With rVV10, we obtain for NbRh3 in Pm-3m a rigidity modulus μ of the isotropic aggregate of 141 GPa, an E (polycrystalline average) of 355 GPa, a Poisson's ratio of a randomly oriented polycrystal of 0.255, an elastic tensor component C11 of 380 GPa, an elastic tensor component C12 of 172 GPa and an elastic tensor component C13 of 172 GPa.
Calculations on tetragonal zinc arsenide Zn3As2 in P42/nmc, No. 137 with r²SCAN0 yield a calculated electronic band gap of 1.48 eV. When Zn3As2 (tetragonal) is measured, the band gap is 0.93 eV (300 K).
With DFT (r2SCAN), we obtain for cubic thallium chloride TlCl in Pm-3m, No. 221 an a-axis length of 3.839 Å. When TlCl (Pm-3m) is measured, a = 3.834 Å (CsCl type, 298 K).
With AM05, we obtain for rhombohedral CoCO3 in R-3c, No. 167 a m_spin(Co) of 2.49 Bohr magnetons.
Calculations on rock-salt LaSb in Fm-3m, No. 225 with HSE06+D3 yield an a-axis length of 6.416 Å. In experiments on LaSb (Fm-3m), a = 6.488 Å (NaCl type).
With DFT (r2SCAN), we obtain for BiCu3S3 in P212121 an a-axis length of 6.659 Å, a b of 7.730 Å and a lattice parameter c of 10.460 Å. Experiment gives it a = 6.706 Å (300 K, powder XRD, on the paper's own axes).
With r²SCAN+D3, we obtain for DyCuGe in P63mc an a-axis length of 4.201 Å and a lattice parameter c of 7.185 Å. In the lab, DyCuGe (P63mc) shows a = 4.231, c = 7.179 Å (polycrystal, 300 K, powder XRD).
With MS2, we obtain for B1 KF a longitudinal sound velocity of 4.78 km s⁻¹, a transverse speed of sound of 2.68 km s⁻¹ and a characteristic Debye temperature Θ of 328 K. Measurements on it find a longitudinal speed of sound of 4.64 km/s (298 K), a transverse speed of sound of 2.59 km/s (at 298 K) and a Debye temperature of 336 K (from elastic constants at 4.2 K).
Calculations on orthoferrite SmFeO3 with hybrid DFT (HSE06) (remark: in its own antiferromagnetic order; 4f moments left out) yield a magnetic moment per atom of 0.00 μ_B/atom. In experiments on it, the saturation moment per atom is 0.0082 μB (orthoferrite, in a saturating field, weak ferromagnetic moment of canted antiferromagnet).
With HSE06+D3, we obtain for Co2FeSi in Fm-3m a m_spin(Co) of 1.58 Bohr magnetons and a m_spin(Fe) of 3.28 Bohr magnetons. In the lab, Co2FeSi (Fm-3m) shows an ordered moment of 1.2 μB (L2_1 full Heusler, for Co, 300 K, XMCD at L2) and an ordered moment of 2.6 μB (L2_1 full Heusler, for Fe, 300 K, XMCD at L2).
With optB86b-vdW, we obtain for Mo2BC in Cmcm an incompressibility of 326 GPa.
With r²SCAN0, we obtain for Bi2ZnB2O7 in Pba2 a calculated minimum direct energy gap of 4.97 eV.
Calculations on rutile TiO2 in P42/mnm with revPBE+D3 yield an incompressibility of 219 GPa. As measured, it has a bulk modulus of 206 GPa (rutile).
With optB88-vdW, we obtain for rock-salt LiBr in Fm-3m a TO(Γ) frequency of 163 cm^-1. In the lab, it shows a zone-centre TO phonon of 170.9 cm⁻¹ (300 K).
Calculations on CaWO4 in I41/a with rVV10 yield an enthalpy of formation of -2.87 eV atom⁻¹. Experimentally, it has a formation enthalpy of -1645.2 kJ/mol, or -2.8419 eV/atom (scheelite, 298.15 K).
Calculations on double perovskite Ca3WO6 with DFT (r2SCAN) yield an a-axis length of 5.527 Å, a b of 5.814 Å, a lattice parameter c of 9.693 Å and an angle between the a and c axes of 124.47 deg. When Ca3WO6 (P21/c) is measured, a = 5.54, b = 5.79 Å (powder XRD, on the paper's own axes).
With PET-OMATPES (a learned potential that was trained on r²SCAN), at its own relaxed structure and not DFT's, we obtain for anti-CdCl2-type Y2C an enthalpy of formation of -0.43 eV atom⁻¹.
Calculations on K2Hg(CN)4 in Fd-3m with r²SCAN+D3 yield a calculated minimum direct energy gap of 6.40 eV.
With r²SCAN0, we obtain for trigonal Te a calculated minimum direct energy gap of 2.15 eV. As measured, it has a band gap of 0.33 eV.
Calculations on Ruddlesden-Popper Ba3Zr2S7 in P42/mnm, No. 136 with SCAN yield an a-axis length of 7.120 Å and a lattice parameter c of 25.448 Å. Experimentally, it has a = 7.071, c = 25.418 Å (n=2 Ruddlesden-Popper, tetragonal, single crystal, 100 K, single-crystal X-ray diffraction).
With r²SCAN+rVV10, we obtain for C15 ZrMo2 an elastic tensor component C33 of 271 GPa, an elastic tensor component C44 of 68.1 GPa and an elastic tensor component C66 of 68.1 GPa.
Calculations on D022 VAl3 in I4/mmm with DFT (PBE) yield a lattice parameter c of 8.311 Å. As measured, VAl3 (I4/mmm) has a = 3.78, c = 8.321 Å (diffraction).
With r²SCANh, we obtain for ZnSeO3 in Pbca an enthalpy of formation of -1.20 eV atom⁻¹. In the lab, ZnSeO3 (phase not stated) shows a formation enthalpy of -155.9 kcal/mol, or -1.352 eV/atom (298 K).
With AM05, we obtain for XA-type Fe2CoSi a volume of 10.5 Å3/atom.